Computed values

r2SCAN predicts that TiNiPtAl [F-43m] has a volumetric mass density of 9.810 g/cc, a mean nearest-neighbour (NN) spacing of 2.624 Å, a unit-cell parameter a of 6.060 Å and a mean distance between the nickel site and the 12 closest atoms of 2.759 Å.
PET-OMAD-S (machine-learned potential) predicts that Pt₂AgCu [P4mm] has a lowest zone-center optical phonon frequency (negative if imaginary) of 79.24 1/cm.
PBEsol gives MgTiF₆ [Fm3̄m] (remark: without LO-TO splitting) a highest-frequency Γ mode without LO–TO splitting of 666 1/cm.
HSE06 gives LiInTe₂ [P3̄m1] ([112̄0] axis strained uniaxially by +0.75%) a lowest zone-center optical phonon frequency (negative if imaginary) of 82.65 1/cm.
PET-OMat-S (machine-learned potential) gives Rb₂K₂CdSb₂ [R3̄m] a lowest zone-center optical phonon frequency (negative if imaginary) of 27.60 1/cm, a mean κ_lat (T = 300 K) of 0.417 W/(m·K), a κ_lat ⊥ c at 300 K of 0.459 W/(m·K), a lattice thermal conductivity κ_L along c at 300 K of 0.335 W/(m·K) and an average κ_L at 300 K (isotopically pure) of 0.418 W/(m·K).
PET-MAD-S 1.6 (machine-learned potential) gives MgCu₂ZnGa₂ [P3̄m1] a lowest zone-center optical phonon frequency (negative if imaginary) of 65.54 1/cm.
SevenNet-0 (machine-learned potential) gives BaHfSb₂O₈ [P3̄m1] a lowest zone-center optical phonon frequency (negative if imaginary) of -67.22 1/cm.
vdW-DF-cx predicts that MnIrBr₆ [R3̄] has a cell volume per atom of 24 Å3/atom.
r2SCAN predicts that PdPtGe [P4/nmm] has an enthalpy of formation of -0.5 eV/atom.
PET-OMAD-S (machine-learned potential) predicts that Ca₂Nb₂O₇ [C2/m] has a cell volume per atom of 16 Å3/atom. In experiments on Ca2Nb2O7 (Pna21), the volume is 12.72 Å³/atom (diffraction).
PBEsol predicts that LiHSe [Cc] has a cell volume per atom of 17 Å3/atom.
RPA@r2SCAN predicts that TiCu₂Pt [P4mm] has an enthalpy of formation of -0.3 eV/atom.
SevenNet-l3i5 (machine-learned potential) predicts that W3Ta [Ama2] has a cell volume per atom of 17 Å3/atom.
PBEsol gives La₂AsSe [R3̄m] a density of states within about 0.2 eV of the Fermi energy of 0.397 states/eV per atom, a ⟨v_F⟩ of 6.279 10⁵ m/s, a Hill-averaged shear modulus G_H of 40.62 GPa, an aggregate Young's modulus Y (VRH) of 103.0 GPa, a c11 of 127.3 GPa and a c12 of 39.48 GPa.
r2SCAN predicts that FeNbO4 [Pnc2] (remark: not the ground state) has a cell volume per atom of 11 Å3/atom. In experiments on FeNbO4 (P2/c), the volume is 10.82 Å³/atom (diffraction).
PBEsol predicts that Y₂Fe₄Si₃Ge [Amm2] ((001) biaxial strain, ε = -1.2%) has a density of states within about 0.2 eV of the Fermi energy of 1.003 states/eV per atom, an E_strain of 3.333 meV atom⁻¹ and a mean biaxial stress (tension positive) of -2.841 GPa.
r2SCAN predicts that ScSnO2 [C2/m] has a density of states within about 0.4 eV of the Fermi energy of 0.112 states/eV per atom.
SevenNet-0 (machine-learned potential) gives BaMg₂P₂O₈ [R3̄] an incompressibility of 62 GPa.
WC predicts that RbMgH2F [P4/mmm] (+2.25% uniaxial strain along [110]) has a calculated min. direct gap of 3.519 eV.
mBEEF gives Ca2VAsO7 [Cm] (-0.5% uniaxial strain along [100]) a cell volume per atom of 15 Å3/atom.
PBEsol gives Pb₃CdSe₄ [C2/m] ((010) biaxial strain, ε = -2.25%) a lowest zone-center optical phonon frequency (negative if imaginary) of 47.84 1/cm.
EAM (force field) gives PtAu₃ [C2/m] ((001) biaxial strain, ε = -1.2%) (remark: without LO-TO splitting) a highest-frequency Γ mode without LO–TO splitting of 136 1/cm.
r2SCAN+rVV10 gives Sr₃Sc₄O₉ [R3̄] a hole effective mass (harmonic mean over directions) of 1.179 m0.
MS-PBEl predicts that InVO₄ [F4̄3m] (in the unit cell of InTaO₄) has a calculated energy gap of 3.1 eV.